## Cd₃S₂Te (space group P3m1, No. 156), -2% biaxial strain in the (0001) plane
Stillinger-Weber (force field) results
E_strained − E_unstrained: 7.900 meV per atom
mean in-plane stress σ∥ (positive = tensile): -2.405 GPa

## SnMoSe₄ (space group P-3m1, No. 164)
LDA results
DOS near EF (about ±0.4 eV): 0.311 states/eV per atom

## SnSi7 (space group I-42m), on the lattice of GeSi7
PBEsol results
K0: 107 GPa

## Cu3Ti-type Cu₃Sn, -1% uniaxial strain along [001]
BLYP results
DOS near EF (about ±0.2 eV): 0.287 states/eV per atom
E_strained − E_unstrained: 0.290 meV per atom
σ_uniaxial (tensile > 0): -0.560 GPa

## PdPt₂ (space group P-3m1, No. 164), on the lattice of PdNi2
PBE results
mean nearest-neighbour distance: 2.569 Å
mean distance between the platinum site and the 12 closest atoms: 2.617 Å

## K2NiF4-type dicalcium silicate
HSE06@PBE results
calculated band gap: 6.37 eV

## HfNbB₂ (space group Pmn2₁, No. 31)
r2SCAN results
heat of formation: -0.83 eV per atom

## CrTaS₂Se₂ (space group P3m1, No. 156), +1.5% biaxial strain in the (0001) plane
LDA results
DOS near EF (about ±0.2 eV): 0.576 states/eV per atom
E_strained − E_unstrained: 6.175 meV per atom
mean in-plane stress σ∥ (positive = tensile): 3.530 GPa

## MgZn₂O₃ (space group Cm, No. 8), +2% uniaxial strain along [010]
revPBE results
calculated Eg (direct): 1.467 eV
experiment: MgZn2O3 (alloy, P63mc): band gap = 3.99 eV (film, optical transmission)

## Sc₂GeSiO₇ (space group Cm, No. 8)
PBE results
remark: doubtful
reciprocal of the direction-averaged inverse hole effective mass: 3.092 m0

## Co₂Ag₂Cd₉ (space group Fmm2, No. 42)
PBE results
total magnetic moment per atom: 0.25 Bohr magnetons per atom

## In₂B₃Sb₅ (space group Fmm2, No. 42), at 0.5 GPa
rVV10 results
DOS near EF (about ±0.2 eV): 0.421 states/eV per atom

## GaBNP (space group P-6m2, No. 187), on the lattice of AlBNP
PBE+D3(BJ) results
mean nearest-neighbour distance: 1.822 Å
mean distance between the gallium site and the 3 closest atoms: 1.822 Å

## HfGeO₄ (hafnium germanate) (space group I4₁md, No. 109)
PBEsol results
remark: doubtful: it includes the strain energy of another functional's geometry
heat of formation: -2.62 eV per atom

## CsCl-type ruthenium monosilicide
PET-OMat-S (machine-learned potential) results
heat of formation: -0.62 eV per atom
experiment: RuSi (phase not stated): formation enthalpy = -84.098 kJ/mol

## SnHfSi₂O₈ (space group Pmmm, No. 47)
vdW-DF-cx results
calculated band gap: 1.57 eV

## CuGaSeTe (space group P4/mmm, No. 123)
r2SCAN results
remark: without LO-TO splitting
maximum zone-center phonon frequency (no LO-TO splitting): 178 cm^-1

## ordered In₀.₅Ga₀.₅Se, 2D slab, +0.75% biaxial strain in its plane
PBEsol results
remark: doubtful
E_vac − E_CBM: 4.32 eV

## rock-salt zirconium nitride (space group Fm-3m, No. 225), +0.75% uniaxial strain along [001]
PBEsol results
DOS near EF (about ±0.2 eV): 0.331 states/eV per atom
⟨vF⟩: 10.21 10⁵ m/s
E_strained − E_unstrained: 1.043 meV per atom
σ_uniaxial (tensile > 0): 3.923 GPa

## ordered HgTe₀.₇₅Se₀.₂₅ (space group P-43m, No. 215)
LDA results
heat of formation: -0.15 eV per atom

## LiLaHfTiO6 (space group F-43m), at 5 GPa
r2SCAN results
remark: doubtful
reciprocal of the direction-averaged inverse hole effective mass: 1.395 m0

## TiSi₂O₆ (space group C2, No. 5)
PBE results
remark: doubtful
CBM effective mass: 5.11 m0

## RuC₂ (space group Immm, No. 71), on the lattice of RuB2
PBEsol results
DOS near EF (about ±0.4 eV): 0.336 states/eV per atom

## BiFe₂SbO₆ (space group Cm, No. 8), -1% biaxial strain in the (100) plane
PBE results
lattice parameter along the a axis: 5.427 Å
length of lattice vector b: 5.326 Å
c-axis lattice parameter: 9.837 Å
theoretical density: 6.309 g/cm3
mean nearest-neighbour distance: 1.961 Å
shortest Sb–neighbor distance in the first coordination shell: 2.053 Å

## FePtPd₂Ni₄ (space group Pmm2, No. 25), +0.5% biaxial strain in the (010) plane
PBEsol results
lattice parameter along the a axis: 3.712 Å
length of lattice vector b: 3.689 Å
c-axis lattice parameter: 7.196 Å
theoretical density: 11.77 g/cm3
mean nearest-neighbour distance: 2.507 Å
shortest Pt–neighbor distance in the first coordination shell: 2.611 Å

## Sr₂Sc₂CoO₆ (space group Cmce, No. 64)
r2SCAN results
total magnetic moment per atom: 0.24 Bohr magnetons per atom

## Hg₂Sn₂STe₃ (space group Pmmm, No. 47)
PET-MAD-S 1.6 (machine-learned potential) results
atomic volume: 28.4 Å^3/atom

## Sr₃ZnFe₂O₆ (space group P4/mmm, No. 123)
PBEsol results
calculated band gap: 0.00 eV

## cubic LaCoO3 (space group Pm-3m), at 3 GPa
PW91 results
total magnetic moment per atom: 0.26 Bohr magnetons per atom
experiment: LaCoO3 (phase not stated): saturation moment per atom = 0.14 μB (film, 10 K, epitaxially strained on LSAT(111))

## Zn₅Sn (space group R32, No. 155), at 5 GPa
PBEsol results
calculated band gap: 0.00 eV

## Pd2SeTe, sheet, on the lattice of Ni2SeTe
HSE06 results
calculated band gap: 0.00 eV

## In₂Al₃P₂As₃ (space group R3m, No. 160)
GFN1-xTB (tight binding) results
lowest Γ-point phonon frequency excluding acoustic modes (imaginary reported as negative): 11.03 cm^-1